Simulation summary

CrW2O6 (space group P4_2/mnm) by r²SCAN => highest magnetic moment on any atom 2.22 Bohr magnetons, net magnetization 0.00 T, abs(P(EF)) 0.00 %, magnetic energy difference ΔE = E_other − EFM (lowest-energy other order) -43.7 meV per magnetic atom
stannite Ag2CdGeSe4 by r²SCAN+rVV10 => volume 26 Å³/atom
Y23Fe8SbO48 (space group P1) by r²SCANh => ΔHf -3.3 eV/atom
Rb4CdW2O6F6 (space group R-3m) by HSE06 => theoretical minimum direct band gap 4.78 eV, theoretical band gap including spin-orbit coupling 4.76 eV
KNa11BiNb3O16 (space group Cm), V(O)^{0} center, O-rich chemical potentials by r²SCAN => formation energy E_f 2.4 eV
Li7Ag32InF40 (space group P-4) by r²SCAN => theoretical VBM–CBM gap 0.0 eV
alpha-CdP2 by r²SCAN => theoretical VBM–CBM gap 1.6 eV [experiment: CdP2 (P43212): band gap 2.02 eV (single crystal, 293 K)]
CdZnBe3S5 (space group P1) by HSE06 => theoretical minimum direct band gap 4.48 eV